Simulation summary

formula  space group  system  functional  remark  IP [eV]  lab value
GeS  -  neutral Ge-on-S antisite in a sheet, 32-atom cell  TPSS  -  5.04  -
2H beta-GaSe  -  two-dimensional (2D) nanosheet, number of layers: 1  HSE06@PBE  -  6.32  GaSe (phase not stated): ionisation energy 5.4 eV
InGaP2  Pmn21  (100) surface, 10.0 Å film  DFT-PBEsol  -  5.25  -
alpha-SnSe  Pnma, orthorhombic  two-dimensional (2D) nanosheet, 2-layer slab  optB88-vdW  -  4.74  SnSe (orthorhombic (GeS-type, Pnma)): ionisation energy 4.92 eV ((100) face, XPS secondary cut-off)
Sc2InN3  P-3m1, trigonal  (10-10) surface, film thickness 11.1 Å  DFT-PBEsol  -  3.74  -
SnGeS4  P2/m, monoclinic  two-dimensional (2D) nanosheet, number of layers: 1  r2SCAN+rVV10  -  6.80  -
CdSe  -  (10-10) film, about 11 Å thick, with Te for the outermost Se  HSE03  -  5.34  -
Pb2SnSeTe2  Imm2, orthorhombic  (100) surface, film thickness 8.9 Å  DFT-PBE  -  4.38  -
HfTiO4  Pmn21, orthorhombic  (100) surface, film thickness 7.8 Å  PBEsol+U  -  7.29  -
baddeleyite-type TaNO  -  (001) surface, film thickness 10.2 Å  DFT (r2SCAN)  -  7.18  -
Mo2SeTe3  -  two-dimensional (2D) nanosheet  hybrid DFT (HSE06)  doubtful: the step to a band edge, which was taken from another method's bands, may not hold here  4.63  -
NaAgO  F-43m, cubic  (110) surface, film thickness 3.9 Å  RPBE  -  4.40  -
monoclinic HfO2  -  (001) surface, film thickness 10.4 Å  HSEsol  doubtful: the cells may differ in a second way, such as a distortion that only some of them made, so their differences needn't come from the stated change  8.24  -
SiP  -  As_P defect (site 3 of 3) in a sheet, 1 out of 18  DFT-PBE  doubtful  5.75  -
Ge2Bi3SbTe8  Pm, monoclinic  two-dimensional (2D) nanosheet, number of layers: 1  DFT (LDA)  -  5.36  -
alpha-GeTe  -  (11-20) surface, film thickness 6.3 Å  LAK  -  4.97  -
WSSe  -  neutral V_S defect in a sheet, calculated in a cell of 36 atoms  DFT (r2SCAN)  doubtful  5.82  -
CuPt-type InAlP2  -  (11-20) surface, film thickness 8.0 Å  DFT-PBEsol  -  5.55  -
GaScO3  P3m1, trigonal  two-dimensional (2D) nanosheet, number of layers: 1  PBE+D3(BJ)  doubtful  5.89  -
HfTiN2Cl2  P21/m  sheet, 1 layer  hybrid DFT (HSE06)  -  6.99  -
NaInS2  R-3m, rhombohedral  (11-20) surface, film thickness 3.8 Å  DFT-PBEsol  -  5.83  -
MgZn2S2Se  I-4m2, tetragonal  (100) surface, film thickness 8.0 Å  DFT-PBE  -  6.00  -
ScGaAlN3  Imm2, orthorhombic  (010) surface, film thickness 8.7 Å  RPBE  -  4.29  -
GaAl4Sb5  Imm2, orthorhombic  (100) surface, film thickness 8.7 Å  DFT (r2SCAN)  -  5.02  -
Ge2ScSbTe5  Cm  (010) surface, 11.9 Å film  DFT-PBE  -  4.67  -
thortveitite-type Mg2As2O7  -  (110) surface, film thickness 10.3 Å  DFT-PBE  -  7.64  -
orthorhombic tridymite (SiO2)  C2221, orthorhombic  (110) surface, film thickness 13.0 Å  DFT-PBEsol  -  6.50  SiO2 (amorphous): ionisation energy 9.4 eV
rock-salt MgO  -  (110) surface, film thickness 22.3 Å  hybrid DFT (HSE06)  -  5.73  MgO (Fm-3m): ionisation energy 9.1 eV (UPS)
In3AlGa2S3Se3  Cm, monoclinic  two-dimensional (2D) nanosheet, 3-layer slab  PBE0@PBE  doubtful: differences from other cells or methods may come from unequal k-meshes, smearings or other settings  5.97  -
In2Ga2TeSe3  -  sheet  DFT-PBEsol  doubtful  5.60  -
Cd4HgTe5  Imm2, orthorhombic  (100) surface, film thickness 4.6 Å  DFT (r2SCAN)  -  5.49  -
LiAlO2  P41212, tetragonal  (001) surface, film thickness 9.4 Å  WC  -  6.36  -